Simulation summary

PBEsol+D3(BJ) predicts that Mg₂O₄Si in P-3m1 has an electron effective mass of 0.40 m_e. rVV10 gives AlIn₂Mn₅ in I4/mmm a bulk modulus of 122 GPa. GFN1-xTB (tight binding) predicts that Cl₄Cu₂Zn in I-42m has a lowest optical phonon at the zone centre (negative if imaginary) of 69.16 cm⁻¹. PET-MAD-S 1.6 (machine-learned potential) gives ordered In₀.₅Al₂.₅PBi₂ in Cm a shear modulus (Hill average) of 26.14 GPa, a Young's modulus (Hill average) of 66.95 GPa, a Poisson's ratio (Hill average) of 0.281, a longitudinal speed of sound in a polycrystal of 3.945 km/s, a transverse speed of sound in a polycrystal of 2.178 km/s and an elastic Debye temperature of 235.7 K. r²SCAN predicts that Lu2AlNbO7 in Cm (+1.6% biaxial strain in the (001) plane) has a calculated band gap of 4.46 eV. PET-MAD-S 1.6 (machine-learned potential) predicts that vacancy-ordered double perovskite Rb2SeBr6 in Fm-3m has a bulk modulus of 13 GPa. PBEsol+SOC gives MnCr6Al6 in Immm a calculated band gap of 0.00 eV. v2-sregTM predicts that Ca₃CuN₂O in P4/mmm (under uniaxial strain of +1% in the [001] direction) has a calculated band gap of 0.00 eV. r²SCAN gives Cu₂HgPbS₃Se in Cm a formation energy of -0.29 eV/atom. HSE06 predicts that AgBrSrTe in P4/nmm has an electron effective mass of 0.20 m_e. MACE-MPA-0 (machine-learned potential) predicts that CsNaO₄Zn₃ in Cm has a lowest optical phonon at the zone centre (negative if imaginary) of 71.53 cm⁻¹. WC predicts that CuHfPb in Pnma (+2% (100) biaxial strain, out-of-plane dimension fixed) has a calculated band gap of 0.00 eV. Experiment gives AsCu3 (P-3c1) a volume of 13.48 Å³/atom (diffraction). PET-OMat-S (machine-learned potential) predicts that AsCu₃ in Pm-3m has a volume of 23.6 Å³/atom. HSE06 gives AlCd₂NS₂ in Cmc2₁ (cell parameters taken from Zn₂AlNS₂) a calculated band gap of 3.21 eV. r²SCAN predicts that Fe5CoNi in R3m (+3% biaxial strain in the (10-10) plane) has a magnetic moment of 2.24 μB/atom. GFN1-xTB (tight binding) predicts that CuNb₇ in I4/mmm has an elastic constant C44 of 47.51 GPa, a Poisson's ratio (Hill average) of 0.344, a longitudinal speed of sound in a polycrystal of 4.209 km/s, a transverse speed of sound in a polycrystal of 2.055 km/s and an elastic Debye temperature of 260.3 K.